## NaLiZnS2 (P3m1)
PBEsol results
remark: without LO-TO splitting
highest-frequency Γ mode without LO–TO splitting: 444 cm^-1

## LiZnPSe4 (I-4)
MACE-MPA-0 (machine-learned potential) results
remark: without LO-TO splitting
highest-frequency Γ mode without LO–TO splitting: 372 cm^-1

## MgSnTeO6 (P312)
PBEsol results
remark: without LO-TO splitting
highest-frequency Γ mode without LO–TO splitting: 654 cm^-1

## TaTiMo2 (Cmmm)
EAM (force field) results
remark: without LO-TO splitting
highest-frequency Γ mode without LO–TO splitting: 273 cm^-1

## Ti4CuAgAl6 (C2/m)
EAM (force field) results
remark: doubtful: it relaxed to a cell whose proportions differ from the given one's by over 8%; without LO-TO splitting
highest-frequency Γ mode without LO–TO splitting: 305 cm^-1

## tetragonal hafnium(IV) oxide
PBEsol results
remark: without LO-TO splitting
highest-frequency Γ mode without LO–TO splitting: 663 cm^-1
experiment: HfO2 (P21/c): highest zone-centre phonon 773 cm⁻¹ (Raman scattering)

## Ga5P2As2Sb (R3m), on the lattice of In5P2As2Sb
PET-MAD-S 1.6 (machine-learned potential) results
remark: without LO-TO splitting
highest-frequency Γ mode without LO–TO splitting: 295 cm^-1

## TaNi2Si2 (I4/mmm)
r2SCAN results
remark: without LO-TO splitting
highest-frequency Γ mode without LO–TO splitting: 566 cm^-1

## Ca3SiO (Imma), -3.6% strain along the [010] axis, no transverse cell relaxation
PET-MAD-S 1.6 (machine-learned potential) results
remark: without LO-TO splitting
highest-frequency Γ mode without LO–TO splitting: 464 cm^-1

## HgSe (Pnma), -1.5% biaxial strain in the (100) plane
PET-OMAD-S+D3(BJ) (machine-learned potential) results
remark: doubtful: it relaxed to a cell whose proportions differ from the given one's by over 8%; without LO-TO splitting
highest-frequency Γ mode without LO–TO splitting: 197 cm^-1
experiment: unstrained HgSe (F-43m): highest zone-centre phonon 133 cm⁻¹ (90 K, Raman scattering)

## Ti4NbWAl6 (C2/m)
HSE06 results
remark: without LO-TO splitting
highest-frequency Γ mode without LO–TO splitting: 344 cm^-1

## NbPt2Se4Te2 (C2/m), on the lattice of VPt2Se4Te2
rVV10 results
remark: without LO-TO splitting
highest-frequency Γ mode without LO–TO splitting: 190 cm^-1

## Na2ThAs2 (P-3m1)
LC-ωPBE results
remark: without LO-TO splitting
highest-frequency Γ mode without LO–TO splitting: 206 cm^-1

## LiTaO2 (P63/mmc)
MACE-MPA-0 (machine-learned potential) results
remark: without LO-TO splitting
highest-frequency Γ mode without LO–TO splitting: 574 cm^-1

## Mo3Cu (P2/m)
EAM (force field) results
remark: without LO-TO splitting
highest-frequency Γ mode without LO–TO splitting: 271 cm^-1

## davemaoite (monocalcium silicate) (Pm-3m), +4.5% equibiaxial strain in (110)
LDA results
remark: without LO-TO splitting
highest-frequency Γ mode without LO–TO splitting: 727 cm^-1

## ordered Ge1.5Si1.5C (Pmm2), P = 4.5 GPa
SevenNet-0 (machine-learned potential) results
remark: doubtful: it relaxed to a cell whose proportions differ from the given one's by over 8%; without LO-TO splitting
highest-frequency Γ mode without LO–TO splitting: 730 cm^-1

## Ca3GaO (Pm-3m), +1.6% equibiaxial strain in (001)
HSE06 results
remark: doubtful: the k-mesh, or the interpolation on it, may be too coarse; without LO-TO splitting
highest-frequency Γ mode without LO–TO splitting: 307 cm^-1

## YMn2Ge2 (I4/mmm)
HISS results
remark: without LO-TO splitting
highest-frequency Γ mode without LO–TO splitting: 257 cm^-1

## GaSbNP (P3m1), keeping the GaAlNP lattice
PBEsol results
remark: without LO-TO splitting
highest-frequency Γ mode without LO–TO splitting: 632 cm^-1

## alpha-Sr2VO4 (I4/mmm)
PBEsol results
remark: without LO-TO splitting
highest-frequency Γ mode without LO–TO splitting: 575 cm^-1
experiment: highest zone-centre phonon 605 cm⁻¹ (polycrystal, 280 K, Lorentz fit to infrared reflectivity)

## ZrTi2InC (P4/mmm)
PET-OMat-S (machine-learned potential) results
remark: without LO-TO splitting
highest-frequency Γ mode without LO–TO splitting: 606 cm^-1

## CsNa2BN2 (I4/mmm)
rev-vdW-DF2 results
remark: without LO-TO splitting
highest-frequency Γ mode without LO–TO splitting: 1617 cm^-1

## platinum ditelluride (P-3m1), -0.8% equibiaxial strain in (0001)
SevenNet-0 (machine-learned potential) results
remark: without LO-TO splitting
highest-frequency Γ mode without LO–TO splitting: 121 cm^-1

## TaRh (P4/mmm)
PET-MAD-S 1.6 (machine-learned potential) results
remark: without LO-TO splitting
highest-frequency Γ mode without LO–TO splitting: 178 cm^-1

## Rb2InBiI6 (R3), P = 1 GPa
r2SCAN results
remark: without LO-TO splitting
highest-frequency Γ mode without LO–TO splitting: 117 cm^-1

## ordered Al0.25Ga0.75Y (P4/mmm)
PET-OMat-S (machine-learned potential) results
remark: without LO-TO splitting
highest-frequency Γ mode without LO–TO splitting: 255 cm^-1

## ordered In0.25Ga0.75N (R3m)
r2SCAN results
remark: without LO-TO splitting
highest-frequency Γ mode without LO–TO splitting: 729 cm^-1

## LiYCl4 (C2/m)
rVV10 results
remark: without LO-TO splitting
highest-frequency Γ mode without LO–TO splitting: 301 cm^-1

## Lu2O2Te (P-3m1), on the lattice of Lu2O2Se
PBEsol results
remark: without LO-TO splitting
highest-frequency Γ mode without LO–TO splitting: 516 cm^-1

## ScCoSi (P4/nmm), keeping the LuCoSi lattice
r2SCAN results
remark: without LO-TO splitting
highest-frequency Γ mode without LO–TO splitting: 361 cm^-1

## BaSrCdAs2 (Cmc21)
HSEsol results
remark: without LO-TO splitting
highest-frequency Γ mode without LO–TO splitting: 180 cm^-1